Formula	Space group	System	lab value	Method	Remark	Result
ordered Na0.5Li0.5TaO3	#146	under uniaxial strain of +1.5% in the [1-100] direction	-	MACE-MPA-0 (machine-learned potential)	-	average volume per atom 12 A^3/atom
Cu	#225	-	a = 3.61 Å (cubic)	DFT (PBE)	-	lattice parameter along the a axis 3.624 Å
ordered MgTe0.5S0.5	#115	-	-	PET-OMAD-S (machine-learned potential)	-	lowest zone-centre optic mode frequency (negative when imaginary) 80.01 1/cm
Co1 Mn3 Si4	#146	-	-	DFT (PBE)	-	net spin moment 0.2 Bohr magnetons per atom
Pt2 Zn3	#194	-	-	PET-OMat-S (machine-learned potential)	-	Voigt–Reuss–Hill shear modulus 18.32 GPa; Young's modulus (Voigt–Reuss–Hill average) 51.97 GPa; C11 108.5 GPa; C12 92.43 GPa; C13 101.6 GPa; C33 193.1 GPa
Al2 O5 Zn2	#194	(10-10) in-plane biaxial strain of -1%	-	DFT (PBEsol)	-	c 22.09 Å; crystallographic density Dx 4.819 g/cm^3; mean distance to the closest neighbouring atom 1.905 Å; shortest center-to-vertex distance in the Zn coordination polyhedron 1.933 Å; maximum distance from Zn to its first-shell neighbors 1.956 Å; strain along the (10-10) plane normal 1.090 %
Ag2NiFeF7	Imma	-	a = 7.345, b = 10.345, c = 7.692 Å (powder, on the paper's own axes)	PBE+U	-	lattice parameter along the a axis 7.529 Å; lattice parameter b 10.51 Å; c 7.691 Å
ordered WS1.5Se0.5	#156	-	-	DFT-LDA	-	calculated band-gap energy 0.7 eV
CoAl	R-3m	-	-	r2SCAN meta-GGA	-	electronic DOS in a window of about ±0.2 eV centered on the Fermi energy 0.774 states/eV per atom; average electron speed at the Fermi level 3.265 10⁵ m/s; spin polarization near the Fermi level -63.32 %; maximum local spin moment 1.152 μB
KBiTi2Se6	P4/mmm	-	-	MACE-MPA-0 (machine-learned potential)	-	average volume per atom 26 A^3/atom
Li2HfWO6	C2	-	-	DFT (PBE)	-	lattice parameter along the a axis 5.120 Å; lattice parameter b 9.791 Å; c 5.130 Å; crystallographic density Dx 6.220 g/cm^3; mean distance to the closest neighbouring atom 1.979 Å; conventional unit-cell parameter β 101.4 °
Sn2GeSi5	R3m	+1% biaxial strain in the (100) plane	-	DFT (PBEsol)	-	calculated band-gap energy 0.0 eV
Fe1 Pd1	#194	-	-	EAM (force field)	-	incompressibility 160 GPa
As1 Ta1	#225	-	-	optB88-vdW	-	calculated band-gap energy 0.0 eV
Al3 As2 P1	#156	-	-	PBE+D3	-	average volume per atom 22 A^3/atom
Ge1 O6 Pb2 Zr1	#38	(100) in-plane biaxial strain of -3.6%, no out-of-plane cell relaxation	-	DFT (PBEsol)	without LO-TO splitting	ω_max(Γ) 797 1/cm
Br3 Cs1 Pb1	#140	-	-	DFT (PBEsol)	-	calculated lowest direct bandgap 1.642 eV
Mo	Im-3m	-	shear modulus = 125 GPa (bcc, polycrystal), Young's modulus = 330 GPa (bcc), C11 = 460 GPa (single crystal, 293 K, ultrasonic), C12 = 176 GPa (bcc)	revPBE	-	electronic DOS in a window of about ±0.2 eV centered on the Fermi energy 0.628 states/eV per atom; average electron speed at the Fermi level 7.770 10⁵ m/s; Voigt–Reuss–Hill shear modulus 116.5 GPa; Young's modulus (Voigt–Reuss–Hill average) 303.0 GPa; C11 451.2 GPa; C12 153.8 GPa
Pt4 Sc1 Zr1	#216	-	-	PET-OMat-S (machine-learned potential)	-	average volume per atom 18 A^3/atom
Co12 Ta1 Ti3	#166	(0001) in-plane biaxial strain of +2.4%	-	DFT (PBE)	-	electronic DOS in a window of about ±0.4 eV centered on the Fermi energy 1.248 states/eV per atom
ordered W0.25Mo0.75Si2	#12	(001) in-plane biaxial strain of +1.6%	-	DFT-LDA	-	electronic DOS in a window of about ±0.4 eV centered on the Fermi energy 0.140 states/eV per atom
Al2AsSb	P-4m2	on the lattice of Ga2AsSb	-	PET-OMat-S (machine-learned potential)	-	Voigt–Reuss–Hill shear modulus 32.68 GPa; Young's modulus (Voigt–Reuss–Hill average) 82.09 GPa; C11 106.3 GPa; C12 21.70 GPa; C13 41.16 GPa; C33 83.70 GPa
Ga1 S1 Se1 Tl1	#187	-	-	rVV10	-	average volume per atom 27 A^3/atom
Hg1 N2 Ti2	#99	pressure: 15 GPa	-	DFT (PBEsol)	-	lattice parameter along the a axis 3.794 Å; c 4.912 Å; crystallographic density Dx 7.618 g/cm^3; mean distance to the closest neighbouring atom 1.987 Å; shortest center-to-vertex distance in the Hg coordination polyhedron 2.128 Å; maximum distance from Hg to its first-shell neighbors 2.128 Å